DFT results

- BN (P6_3/mmc), biaxially strained by -0.5% in the (0001) plane: HSE06@PBE calculated direct gap Eg,dir 4.964 eV; vs measured: BN (hexagonal (h-BN), P63/mmc): smallest direct gap = 6.4 eV (film, 300 K, photocurrent spectroscopy)
- zinc-blende GaAs (F-43m): r2SCAN meta-GGA calculated direct gap Eg,dir 0.946 eV; vs measured: band gap = 1.43 eV (bulk)
- Pb2SnTiO6 (P4mm), +1% biaxial strain in the (001) plane: HSEsol calculated direct gap Eg,dir 3.445 eV
- Li2GeO3 (Cmc2_1): HSE06@PBE calculated direct gap Eg,dir 5.597 eV; vs measured: optical gap = 6.0 eV